r²SCAN+rVV10 predicts that Cl₅Cs₃Tl₂ (space group Cmmm, no. 65) has a volume of 31.4 Å³/atom. GGA-PBE gives Al₂B₆Lu (space group Immm, no. 71) a formation energy of -0.16 eV/atom. r²SCAN+U+rVV10 predicts that FeNbCl6 (space group C2) has a volume of 24.6 Å³/atom. an optimally tuned hybrid (PBE-based) predicts that NaLaW2O8 (space group I-4) has a tuned share of exact exchange at short range of 24.4 % and a spread of the Wannier function that it's tuned on of 1.09 Å². rev-vdW-DF2 gives rhombohedral yttrium oxide chloride a formation energy of -3.33 eV/atom. When YOCl (P4/nmm) is measured, the formation enthalpy is -1020 kJ/mol, or -3.53 eV/atom (powder, 298 K, oxide melt drop solution calorimetry). r²SCAN+rVV10 predicts that Na2CuCl2F2 (space group I4/mmm) (remark: the magnetic order is undecided) has a largest atomic moment of 0.70 μB, a magnetisation of 0.10 T, a size of the spin polarisation at Fermi level of 100 % and a lead of parallel spins over the best other order of 0.0 meV per magnetic atom. r²SCAN gives CrB-type manganese monoboride a computed band gap of 0.00 eV. When MnB (Pnma) is measured, the band gap is 0 eV (a metal, no gap). GGA-PBE predicts that BF₆H₂K (space group C2, no. 5) has a magnetic moment of 0.00 μB/atom.